crystal & space group & case & method & remark & result & expt. \\
\hline
CaZn3O4 & Pm-3m & - & rigid-ion Morse (force field) & - & volume 10.6 Å3/atom & - \\
AgTlSe2 & R-3m & +2.4% biaxial strain in the (11-20) plane & GGA-PBEsol & - & volume 23.0 Å3/atom & unstrained AgTlSe2 (P-31m): volume = 28.01 Å³/atom (diffraction) \\
CsCl-type cesium hydride & Pm-3m & - & SevenNet-l3i5+D3(BJ) (machine-learned potential) & without LO-TO splitting & highest-frequency Γ mode without LO–TO splitting 423 cm⁻¹ & - \\
Sc3In2Al2N7 & R-3m & -1% biaxial strain in the (0001) plane & r²SCAN & without LO-TO splitting & highest-frequency Γ mode without LO–TO splitting 728 cm⁻¹ & - \\
YIn2AlN4 & Cmmm & - & TASK & doubtful & hole effective mass mh* harmonically averaged over directions 0.455 m_0 & - \\
MgAg2SnS4 & I-4 & - & LDA & - & me* 0.13 m_0 & - \\
MnCo & P-6m2 & - & OFR2 & - & volume 10.0 Å3/atom & - \\
LuScS2BrCl & Pmm2 & - & LDA & - & volume 23.9 Å3/atom & - \\
Cs2KOI & P4/mmm & - & HSE & - & E_f -1.26 eV atom⁻¹ & - \\
Hf3TaC2N2 & Cmmm & - & GGA-PBEsol & - & near-Fermi-level density of states (DOS, window half-width ≈ 0.2 eV) 0.274 states/eV per atom; G_VRH 196.4 GPa; Hill Young's modulus EH 479.7 GPa; VRH Poisson's ratio 0.221; vL (polycrystal) 6.289 km/s; transverse acoustic velocity vT in polycrystalline form 3.764 km/s & - \\
Mg2PAs3 & Cmc21 & - & B3PW91 & - & calculated bandgap 1.72 eV & - \\
TaNb2Mo & Immm & - & LDA & - & near-Fermi-level density of states (DOS, window half-width ≈ 0.2 eV) 0.946 states/eV per atom; average band velocity magnitude at EF 4.741 10⁵ m/s & - \\
YTi2Al4 & I4/mmm & - & LDA & - & volume 17.4 Å3/atom & - \\
YScSi & P4/nmm & - & HSE & - & volume 22.8 Å3/atom & - \\
MgScZr2 & P4mm & - & MACE-MPA-0 (machine-learned potential) & - & elastic stiffness constant C44 51.80 GPa; VRH Poisson's ratio 0.277; vL (polycrystal) 4.707 km/s; transverse acoustic velocity vT in polycrystalline form 2.616 km/s; Debye temperature derived from elastic moduli 304.8 K & - \\
Nb2Cu & I4/mcm & - & AM05 & - & near-Fermi-level density of states (DOS, window half-width ≈ 0.2 eV) 0.883 states/eV per atom & - \\